DFT results

At the DFT (r2SCAN) level, In3Ga4Sn4 [Amm2] shows a real part of the relative permittivity at 633 nm of -44 and an imaginary part of the dielectric function at 633 nm of 23. According to r2SCAN+U+rVV10, CdMnIn2Cl6 [R-3] has a Cd 4d PDOS per atom integrated over occupied states of 10, an occupied Cd 4d band center relative to the valence band maximum of -7.66 eV, a Mn 3d PDOS per atom integrated over occupied states of 5.2, an occupied Mn 3d band center relative to the valence band maximum of -3.06 eV, an In 5s PDOS per atom integrated over occupied states of 2.0 and an occupied In 5s band center relative to the valence band maximum of -1.70 eV. At the DFT (r2SCAN) level, NbV8W3 [P3m1] shows a ħω_p of 3.26 eV, an rms electron group velocity at EF of 3.23 ×10⁵ m/s, a product of resistivity and mean free path of 15.9 ×10⁻¹⁶ Ω m², a minimum plasma energy ħω_p of 2.77 eV, a highest plasma frequency ωp in any direction of 3.47 eV and a product of bulk resistivity and mean free path (ρ0λ) along the optimal axis of 14.6 ×10⁻¹⁶ Ω m². At the DFT (r2SCAN) level, Y3ThP4 [Cmmm] shows a ħω_p of 3.89 eV, an rms electron group velocity at EF of 8.01 ×10⁵ m/s, a product of resistivity and mean free path of 26.1 ×10⁻¹⁶ Ω m², a minimum plasma energy ħω_p of 3.79 eV, a highest plasma frequency ωp in any direction of 3.96 eV and a product of bulk resistivity and mean free path (ρ0λ) along the optimal axis of 25.0 ×10⁻¹⁶ Ω m². At the DFT (r2SCAN) level, Ce4C4Br3 [P-1] shows a NN C–C separation of 1.31 Å, a minimum cerium–carbon bond distance d_min of 2.34 Å and a minimum cerium–bromine bond distance d_min of 2.94 Å. According to r2SCAN+rVV10, LaYAs2 [P4/mmm] has an orbital-resolved DOS at EF for La 5d (eV⁻¹ per La atom) of 0.050, an orbital-resolved DOS at EF for La 4f (eV⁻¹ per La atom) of 0.015, an orbital-resolved DOS at EF for Y 4d (eV⁻¹ per Y atom) of 0.047, an orbital-resolved DOS at EF for As 4s (eV⁻¹ per As atom) of 0.00 and an orbital-resolved DOS at EF for As 4p (eV⁻¹ per As atom) of 0.052. At the r2SCAN+rVV10 level, Cs2SbHCl6 [Cm] shows a hull distance of 12 meV atom⁻¹, an atomisation energy per atom of 3.02 eV/atom, a density of 3.41 g/cm^3 and a DFT+SOC formation energy of -1.560 eV/atom. According to DFT (r2SCAN), Ru-99 Mossbauer data on CrRu2 [C2/m] has a ⟨δ⟩ relative to Ru metal of 0.07 mm/s. According to DFT (r2SCAN), Ba4PdAu2 [C2/m] has a ρ × λ (worst axis) of 47.9 ×10⁻¹⁶ Ω m². According to r2SCAN+rVV10, NH4W(N2H5)S4 [Pnma] has a spin-orbit-corrected cohesive energy E_coh of 3.65 eV/atom. At the r2SCAN+rVV10 shifted to the HSE06 gap level, Na2CeGeTe4 [P2/m] shows a calculated energy difference ΔE (absorption onset minus band gap) of 0.12 eV, a threshold energy for direct absorption of 10 per micrometer of 1.35 eV, a direct absorption coefficient at 589 nm of 21 per μm and an ideal solar cell efficiency for a 0.5 μm thick absorber with direct absorption only of 24.3 %. According to DFT (r2SCAN), Ru-99 Mossbauer data on Ca2NiRuSn4 [Amm2] has a δIS (Ru, rel. to Ru metal) of -0.52 mm/s, a quadrupolar coupling constant at the Ru nucleus of -0.30 mm/s, a zz component of the Ru electric-field-gradient tensor in its principal axis system of -3.92 ×10²¹ V/m² and a η of the EFG at Ru of 0.89. At the DFT (r2SCAN) level, Sc2AgAl9 [P4/mmm] shows a ρ × λ (worst axis) of 21.7 ×10⁻¹⁶ Ω m². According to DFT (r2SCAN), Mg8Au2In [C2/m] has a N(EF) with SOC of 0.38 per eV per atom. At the DFT (r2SCAN) level, TiRuOsGe [F-43m] shows an E_f of -0.60 eV/atom. At the DFT (r2SCAN) level, La4NiGa [C2/c] shows a reflectivity at 450 nm of 57 %, a reflectivity at 550 nm of 63 %, a reflectivity at 633 nm of 63 % and a reflectivity at 650 nm of 63 %. At the DFT (r2SCAN) level, LaNi12B6 [Cmc21] shows a Fermi-level density of states of 0.43 per eV per atom. According to DFT (r2SCAN), CsKIrF6 [P312] has a ⟨μ_spin(Ir)⟩ including induced moments of 1 Bohr magnetons. According to DFT (r2SCAN), Ti2V3Ru [P63/mmc] has an E_f of -0.26 eV/atom. According to r2SCAN+U+rVV10, Mg3CrBr8 [C2/m] has a minimum chromium–bromine bond distance d_min of 2.55 Å and a minimum magnesium–bromine bond distance d_min of 2.64 Å. At the DFT (r2SCAN) level, Ni4RhZn5 [P4/mmm] shows an E_f of -0.29 eV/atom. According to r2SCAN shifted to the HSE06 gap, NaCuPO4 [P212121] has a n(0) of 1.67, an optical permittivity ε_opt of 2.80, a RI at 589 nm of 1.71, a long-wavelength Δn of 0.046, an optical anisotropy Δn (589 nm) of 0.053 and an Abbe number of 28. According to r2SCAN+rVV10, Y10C3Bi4 [I4/mmm] has a shear modulus of elasticity of 42.2 GPa, a Young's modulus of 107 GPa, a Poisson coefficient of 0.26, a density of 6.98 g/cm^3, a B of 74.9 GPa and an elastic anisotropy index Aᵁ of 0.63. According to hybrid DFT (HSE06), K3InW2O9 [P-3m1] has a calculated Eg^dir of 3.77 eV, a calculated band gap with SOC of 3.53 eV and a calculated smallest direct gap including spin–orbit coupling (SOC) of 3.67 eV. At the DFT (r2SCAN) level, Au5SnGe [P4/mmm] shows a minimum gold–germanium bond distance d_min of 2.66 Å, a NN Au–Au separation of 2.95 Å and a minimum gold–tin bond distance d_min of 2.96 Å. In experiments on EuI2 (Pnma), the volume is 41.82 Å³/atom (293 K, diffraction). According to r2SCAN+rVV10, EuI2 [Pbca] has an atomic volume of 39.6 Å³ per atom. At the DFT (r2SCAN) level, Ra2ScIrO6 [Fm-3m] shows a μ0M of 0.17 T and a P(EF) of -100 %. At the hybrid DFT (HSE06) level, Ca2BN2F [Pnma] shows a calculated Eg^dir of 4.13 eV and a calculated band gap with SOC of 4.13 eV. At the r2SCAN+rVV10 shifted to the HSE06 gap level, C4H10N4S2 [P21/c] shows a refractive index n for 589 nm light polarised at 41° to the c axis of 1.60, a refractive index along the b axis at 589 nm of 1.86 and a refractive index at 589 nm for light polarized at 29° to a of 1.92. At the DFT (r2SCAN) level, ZnCrN2 [Pna21] shows an average atomic basin volume of zinc from Bader analysis of 10.5 Å3, an average atomic basin volume of chromium from Bader analysis of 8.5 Å3 and an average atomic basin volume of nitrogen from Bader analysis of 13.0 Å3. According to r2SCAN+rVV10, KZr4S8 [R-3m] has an E_f of -1.82 eV/atom. At the DFT (r2SCAN) level, Ti3Sb [Cmcm] shows a N(EF) with SOC of 0.65 per eV per atom.